First-principles data

ZrSnSe4 (zirconium tin selenide) [P-3m1] by revPBE => computed largest Eg near the Fermi energy 0.392 eV, computed E_LUMO − E_HOMO 0.392 eV
SbScTe3 [P2/m], 2D sheet, 3 monolayers by r2SCAN+D3(BJ)-ATM => E_vac − E_VBM 5.37 eV
ZrTe2 [P-3m1] by LDA => formation energy from the elements -0.90 eV atom⁻¹ [experimental value: formation enthalpy -294.1 kJ/mol (powder, 298.15 K, fluorine combustion calorimetry)]
ordered CaSe0.5Te0.5 [R3m], (11-20) surface plane, 4.7 Å thin film by GGA-PBEsol => surface formation energy 0.39 J/m2
CrTiN2 (chromium titanium nitride) [R-3m], tantalum substituting for titanium (Ta_Ti), 1 out of 7 by r²SCAN => length of lattice vector a 3.006 Å, c 14.23 Å, mean dopant-site bond length (CN = 6) 2.121 Å, relative change in volume per atom 1.117 %
ordered In0.25Ga0.25Al0.5N [P-42m], neutral aluminum on the indium site (Al_In), periodic cell with 32 atoms by PBE0@PBE => computed largest Eg near the Fermi energy 3.896 eV, computed E_LUMO − E_HOMO 3.896 eV
hcp Zn [P6_3/mmc], (10-10) surface plane, 11.3 Å thin film by GGA-PBEsol (remark: doubtful) => electronic density of states near the Fermi level (within about 0.4 eV) 0.257 states/eV per atom
L21 AlFe2Nb by GGA-PBE => formation energy from the elements -0.40 eV atom⁻¹
ordered Zr0.5Ti0.5Si, (100)-oriented slab, roughly 8 angstroms thick, using the ordered phase's crystallographic axes by GGA-PBEsol => electronic density of states near the Fermi level (within about 0.2 eV) 0.582 states/eV per atom
ordered AlTe0.25Se0.25S0.5, neutral vacant tellurium site (Va_Te) in a sheet, periodic cell with 32 atoms by GGA-PBEsol (remark: doubtful) => E_vac − E_VBM 5.49 eV
ordered Ge0.5SiSn0.5C [I-4m2], gallium substituting for germanium (Ga_Ge), 1 out of 5 by PBE+D3 (remark: doubtful: it includes the strain energy of another functional's geometry) => substitution energy E_sub 0.29 eV
Mn2Sb (manganese antimonide) [P4/nmm], (100) surface plane, 3.9 Å thin film by GGA-PBEsol (remark: not the ground state) => vacuum work function 4.21 eV
IrNi2Cu2Al5 intermetallic [Cm] by GGA-PBEsol => mean interatomic distance between copper and its 10 nearest neighbouring atoms 2.555 Å
MoSSe [Cm], 2D sheet, 5 monolayers by LDA => computed band gap Eg 0.71 eV [experimental value: MoSSe (Janus 1H monolayer, P3m1): optical gap 1.75 eV (monolayer, 77 K, photoluminescence)]
Fe, (001)-oriented slab, thickness ≈ 7 Å, Ti substituted for the outermost Fe by RPBE (remark: doubtful) => vacuum work function 4.09 eV
ordered Cd0.5Zn0.5O [P3m1], (11-20) surface plane, 10.1 Å thin film by PBEsol+D3(BJ) => E_vac − E_VBM 5.77 eV
MoW2O9 [P-3m1] by GGA-PBE (remark: doubtful) => effective mass of electrons 0.22 m₀
NaBiTi2O6 [C2/m], F substituting for O (3-fold site), 1 in 18 by HSE06+D3(BJ)-ATM => computed largest Eg near the Fermi energy 2.872 eV, computed E_LUMO − E_HOMO 1.157 eV, total spin moment per cell 1 μ_B, largest local magnetic moment (spin contribution) 0.128 μ_B [experimental value: undoped Bi0.5Na0.5TiO3 (rhombohedral perovskite, R3c): band gap 3.3 eV]
Al6As3N2P [P31m], neutral phosphorus on the nitrogen site (P_N), 36-site supercell, all Δμ = 0 relative to the elemental phases by GGA-PBE => E_f 0.38 eV
Ti2MoSi6 [C222] by PET-MAD-S 1.6 (machine-learned potential) => volume 13.6 Å3/atom
Ga4Sc3AlP8 (gallium scandium aluminum phosphide) [Fmm2] by GGA-PBEsol => volume 22.1 Å3/atom
Fe3Ni2 intermetallic [R-3m], (10-11) surface plane, 9.9 Å thin film by GGA-PBE => net spin moment 1.87 μB per atom
ordered MgSi0.75Ge0.25N2 [P1] by PET-OMat-S (machine-learned potential) => bulk elastic modulus 163 GPa
dhcp Al, (0001) surface plane, 11.8 Å thin film by GGA-PBEsol => electronic density of states near the Fermi level (within about 0.2 eV) 0.484 states/eV per atom